Relaxed structures from a DFT study of interstitial N in As2Te3 (C2/m)

They can include metastable forms and reference structures, such as a clean host or a free molecule. Learned potentials proposed many of the starting structures, and made any amorphous part.

A periodic cell (20 As, 1 N and 30 Te atoms, charge +1), relaxed in r2SCAN+rVV10 with forces of up to 0.25 eV/Å left:
51
Lattice="-0.8559 0 9.9521 7.3066 -10.0542 0.0239 7.3066 10.0542 0.0239" pbc="T T T"
Te 5.428 -6.101 0.266
Te 5.604 -2.206 0.432
Te 12.622 -0.011 0.352
Te 5.371 6.083 0.401
Te 5.517 2.09 0.563
As 3.015 -1.799 1.132
As 10.117 -3.963 1.401
As 10.07 -0.01 1.356
As 10.265 3.954 1.383
As 3.041 2.1 1.691
Te 7.546 8.063 2.748
Te 7.537 -8.042 2.839
Te 7.417 0.016 2.754
Te 7.522 4.108 2.759
Te 7.477 -4.09 2.854
Te 10.926 1.999 3.348
Te 3.824 -3.974 3.395
Te 10.918 -2.025 3.43
Te 3.719 4.009 3.389
Te 3.743 0.043 3.563
As 8.448 -1.984 4.246
As 8.454 2.052 4.212
As 8.575 6.113 4.235
As 1.208 -0.019 4.267
As 8.559 -6.029 4.381
As 4.847 -5.753 5.289
As 12.557 -0.196 5.668
As 5.202 -1.922 5.765
As 5.268 5.928 5.766
As 5.083 1.95 5.982
Te 10.085 -0.047 6.539
Te 10.072 -4.187 6.561
Te 9.898 4.058 6.63
Te 2.759 -1.977 6.679
Te 6.126 -8.051 6.924
Te 6.168 -4.083 6.993
Te 2.587 1.825 7.015
Te 6.311 0.031 7.29
Te 6.219 3.974 7.339
Te 6.311 7.986 7.265
As 3.548 -4.066 8.423
As 10.91 1.986 8.415
As 10.96 -1.993 8.609
As 3.512 4.013 8.669
As 3.74 -0.079 8.997
Te 0.404 0.532 8.962
Te 8.364 -2.051 9.58
Te 8.37 2.014 9.595
Te 8.391 6.13 9.619
Te 8.343 -6.072 9.774
N 2.093 -0.337 9.883

A periodic cell (20 As, 1 N and 30 Te atoms, atomic moments summing to 0.6 μB), relaxed in r2SCAN+rVV10 with forces of up to 0.16 eV/Å left:
51
Lattice="-0.8559 0 9.9521 7.3066 -10.0542 0.0239 7.3066 10.0542 0.0239" pbc="T T T"
Te 5.406 -6.111 0.309
Te 5.593 -2.187 0.428
Te 12.552 -0.013 0.391
Te 5.377 6.085 0.392
Te 5.515 2.085 0.508
As 3.012 -1.811 1.169
As 10.138 -3.99 1.377
As 10.03 -0.03 1.365
As 10.26 3.991 1.432
As 3.068 2.106 1.67
Te 7.482 4.115 2.736
Te 7.496 8.07 2.74
Te 7.534 -8.035 2.823
Te 7.45 -4.105 2.841
Te 7.344 0.008 2.762
Te 3.776 -3.97 3.379
Te 10.875 -2.024 3.415
Te 10.875 1.997 3.366
Te 3.704 4.015 3.394
Te 3.72 0.027 3.574
As 8.392 -2.003 4.227
As 1.182 -0.014 4.25
As 8.385 2.049 4.202
As 8.537 6.107 4.219
As 8.54 -6.025 4.374
As 4.867 -5.844 5.352
As 12.587 -0.152 5.702
As 5.303 -1.943 5.822
As 5.289 5.99 5.786
As 5.256 1.962 5.93
Te 10.1 -0.046 6.537
Te 10.086 -4.139 6.552
Te 9.89 4.057 6.642
Te 2.825 -1.984 6.666
Te 2.781 1.9 6.831
Te 6.163 -8 6.909
Te 6.195 -4.142 7.034
Te 6.403 -0.004 7.345
Te 6.247 4.035 7.345
Te 6.357 8.05 7.323
As 3.55 -4.055 8.45
As 10.864 1.988 8.452
As 10.947 -1.994 8.609
As 3.527 3.981 8.587
As 3.687 -0.112 8.938
Te 0.348 0.498 9.055
Te 8.36 -2.081 9.567
Te 8.355 2.035 9.614
Te 8.389 6.14 9.627
Te 8.37 -6.117 9.732
N 2.067 -0.366 9.88

A periodic cell (20 As, 1 N and 30 Te atoms, charge +1), relaxed in HSE06:
51
Lattice="-0.8559 0 9.9521 7.3066 -10.0542 0.0239 7.3066 10.0542 0.0239" pbc="T T T"
Te 5.423 -6.111 0.212
Te 12.627 -0.032 0.309
Te 5.623 -2.208 0.404
Te 5.334 6.087 0.39
Te 5.503 2.115 0.583
As 3.062 -1.854 1.093
As 10.09 -0.006 1.342
As 10.297 3.888 1.333
As 10.114 -3.934 1.417
As 3.051 2.134 1.698
Te 7.469 0.027 2.729
Te 7.476 -4.066 2.84
Te 7.57 4.107 2.784
Te 7.608 8.055 2.82
Te 7.557 -8.046 2.855
Te 10.965 2.008 3.3
Te 3.842 -3.965 3.405
Te 3.697 4.036 3.388
Te 10.912 -2.017 3.452
Te 3.754 0.082 3.575
As 8.453 -1.967 4.237
As 8.512 2.038 4.183
As 8.527 -6.033 4.34
As 1.257 -0.008 4.305
As 8.623 6.093 4.283
As 4.871 -5.681 5.254
As 5.113 -1.885 5.695
As 12.538 -0.214 5.693
As 5.234 5.903 5.825
As 4.98 1.957 6.006
Te 10.087 -0.04 6.55
Te 10.058 -4.197 6.623
Te 2.708 -1.982 6.645
Te 9.944 4.036 6.608
Te 6.138 -4.017 6.93
Te 6.108 -8.111 6.968
Te 2.484 1.814 7.094
Te 6.243 0.054 7.21
Te 6.252 7.949 7.273
Te 6.17 3.942 7.357
As 3.5 -4.088 8.323
As 10.969 1.942 8.425
As 10.936 -2.016 8.622
As 3.447 4.049 8.682
Te 0.48 0.522 8.954
As 3.789 -0.053 9.072
Te 8.365 -2.032 9.606
Te 8.392 1.989 9.603
Te 8.422 6.133 9.597
Te 8.333 -6.026 9.832
N 2.145 -0.378 9.907

A periodic cell (20 As, 1 N and 30 Te atoms, net moment 1 μB), relaxed in HSE06:
51
Lattice="-0.8559 0 9.9521 7.3066 -10.0542 0.0239 7.3066 10.0542 0.0239" pbc="T T T"
Te 5.403 -6.117 0.27
Te 5.601 -2.206 0.39
Te 12.573 -0.011 0.364
Te 5.368 6.09 0.394
Te 5.464 2.083 0.498
As 3.047 -1.877 1.126
As 10.156 -3.969 1.384
As 10.06 -0.031 1.354
As 10.29 3.935 1.406
As 3.048 2.153 1.66
Te 7.398 0.021 2.725
Te 7.527 4.105 2.746
Te 7.469 -4.077 2.843
Te 7.558 8.069 2.777
Te 7.544 -8.019 2.854
Te 10.902 2.002 3.342
Te 3.797 -3.996 3.391
Te 10.885 -2.004 3.437
Te 3.681 4.036 3.39
Te 3.73 0.065 3.572
As 8.418 -1.975 4.214
As 8.431 2.034 4.175
As 8.575 6.086 4.229
As 1.226 0 4.265
As 8.534 -6.008 4.366
As 4.871 -5.805 5.342
As 5.218 -1.915 5.748
As 12.562 -0.144 5.754
As 5.138 1.968 5.897
As 5.288 5.996 5.85
Te 10.099 -4.136 6.584
Te 10.097 -0.033 6.564
Te 9.913 4.04 6.644
Te 2.786 -1.99 6.654
Te 2.706 1.911 6.882
Te 6.131 -8.018 6.975
Te 6.155 -4.096 6.975
Te 6.329 0.008 7.244
Te 6.193 3.991 7.349
Te 6.306 8.04 7.361
As 3.519 -4.089 8.386
As 10.892 1.973 8.456
As 3.484 3.974 8.573
As 10.965 -2.011 8.659
As 3.692 -0.14 8.96
Te 0.394 0.519 9.102
Te 8.379 -2.057 9.601
Te 8.379 2.015 9.63
Te 8.417 6.116 9.622
Te 8.372 -6.067 9.775
N 2.086 -0.447 9.872

A periodic cell (20 As, 1 N and 30 Te atoms, charge +1), relaxed in DD-RSH-CAM:
51
Lattice="-0.8559 0 9.9521 7.3066 -10.0542 0.0239 7.3066 10.0542 0.0239" pbc="T T T"
Te 5.418 -6.11 0.213
Te 12.619 -0.013 0.311
Te 5.625 -2.226 0.394
Te 5.36 6.098 0.403
Te 5.513 2.103 0.571
As 3.051 -1.829 1.096
As 10.056 -0.006 1.343
As 10.256 3.935 1.343
As 10.128 -3.952 1.428
As 3.038 2.147 1.71
Te 7.468 0.024 2.745
Te 7.494 -4.065 2.848
Te 7.574 4.113 2.782
Te 7.609 8.082 2.809
Te 7.584 -8.041 2.864
Te 10.981 2.006 3.294
Te 3.859 -3.97 3.386
Te 10.931 -2.017 3.437
Te 3.729 4.052 3.401
Te 3.796 0.074 3.586
As 8.532 2.045 4.202
As 8.468 -1.97 4.254
As 1.281 -0.006 4.324
As 8.634 6.112 4.282
As 8.557 -6.013 4.378
As 4.859 -5.74 5.265
As 5.111 -1.906 5.698
As 12.53 -0.208 5.674
As 5.221 5.914 5.806
As 4.988 1.94 5.969
Te 10.062 -0.047 6.529
Te 10.035 -4.187 6.614
Te 2.692 -1.992 6.648
Te 9.898 4.042 6.594
Te 6.1 -8.09 6.954
Te 6.121 -4.053 6.957
Te 2.511 1.815 7.077
Te 6.247 0.033 7.22
Te 6.177 3.945 7.342
Te 6.263 7.962 7.274
As 3.523 -4.098 8.359
As 10.931 1.952 8.418
As 10.94 -2.01 8.617
As 3.489 4.017 8.687
As 3.761 -0.062 9.038
Te 0.457 0.516 8.957
Te 8.351 -2.047 9.602
Te 8.363 2.002 9.588
Te 8.397 6.14 9.609
Te 8.341 -6.059 9.832
N 2.128 -0.362 9.898

A periodic cell (20 As, 1 N and 30 Te atoms, net moment 1 μB), relaxed in DD-RSH-CAM:
51
Lattice="-0.8559 0 9.9521 7.3066 -10.0542 0.0239 7.3066 10.0542 0.0239" pbc="T T T"
Te 5.402 -6.123 0.268
Te 5.61 -2.21 0.384
Te 12.556 0 0.361
Te 5.382 6.091 0.399
Te 5.492 2.072 0.498
As 3.04 -1.847 1.133
As 10.155 -3.987 1.404
As 10.025 -0.029 1.35
As 10.251 3.971 1.406
As 3.048 2.148 1.679
Te 7.388 0.019 2.737
Te 7.523 4.112 2.743
Te 7.57 -8.021 2.849
Te 7.477 -4.08 2.848
Te 7.556 8.085 2.758
Te 10.909 1.998 3.342
Te 3.803 -3.989 3.376
Te 10.898 -2.011 3.42
Te 3.714 4.046 3.402
Te 3.756 0.051 3.582
As 8.421 -1.981 4.224
As 8.437 2.041 4.192
As 8.575 6.102 4.232
As 1.233 -0.001 4.275
As 8.562 -5.997 4.392
As 4.856 -5.842 5.338
As 12.568 -0.152 5.729
As 5.233 -1.927 5.77
As 5.272 6.008 5.831
As 5.166 1.96 5.89
Te 10.085 -0.051 6.54
Te 10.074 -4.137 6.577
Te 9.872 4.048 6.625
Te 2.78 -1.993 6.655
Te 2.723 1.906 6.863
Te 6.127 -8.007 6.952
Te 6.151 -4.128 7
Te 6.342 0 7.281
Te 6.204 4.006 7.34
Te 6.322 8.056 7.367
As 3.542 -4.092 8.409
As 10.869 1.977 8.449
As 10.952 -2.002 8.644
As 3.524 3.967 8.594
As 3.675 -0.133 8.939
Te 0.383 0.511 9.094
Te 8.36 -2.075 9.595
Te 8.346 2.024 9.613
Te 8.396 6.129 9.628
Te 8.373 -6.101 9.776
N 2.08 -0.418 9.874

A periodic cell (20 As and 30 Te atoms), relaxed in HSE06:
50
Lattice="-0.8559 0 9.9521 7.3066 -10.0542 0.0239 7.3066 10.0542 0.0239" pbc="T T T"
Te 5.43 -6.075 0.23
Te 5.386 -2.025 0.271
Te 12.67 -0.036 0.328
Te 5.37 2.05 0.372
Te 5.326 6.041 0.359
As 2.869 -1.956 1.255
As 10.152 -0.003 1.308
As 10.262 3.89 1.321
As 10.153 -3.987 1.448
As 2.89 2.068 1.468
Te 7.47 0.016 2.707
Te 7.528 -8.061 2.812
Te 7.465 -4.039 2.785
Te 7.576 4.061 2.788
Te 7.587 7.975 2.841
Te 10.986 1.97 3.343
Te 10.908 -2.022 3.389
Te 3.716 0.018 3.382
Te 3.654 4.039 3.373
Te 3.848 -4.033 3.457
As 8.452 -1.975 4.204
As 1.27 -0.031 4.235
As 8.526 1.998 4.185
As 8.512 -6.034 4.263
As 8.654 5.994 4.298
As 4.927 -5.805 5.4
As 5.105 -1.928 5.659
As 12.577 -0.068 5.769
As 5.165 2.034 5.763
As 5.215 6.007 5.788
Te 10.053 -4.045 6.624
Te 2.688 -1.976 6.619
Te 10.107 -0.037 6.569
Te 9.95 4.015 6.628
Te 2.72 2.014 6.653
Te 6.127 -4.001 6.984
Te 6.17 -8.053 7.091
Te 6.19 0.029 7.197
Te 6.184 4.017 7.275
Te 6.22 7.986 7.271
As 3.545 -4.004 8.452
As 11.036 1.985 8.452
As 10.872 -2.033 8.585
As 3.611 0.055 8.61
As 3.49 4.038 8.579
Te 8.35 -2.032 9.614
Te 8.403 2.01 9.603
Te 8.392 6.028 9.63
Te 8.319 -6.054 9.672
Te 1.082 0.01 9.658
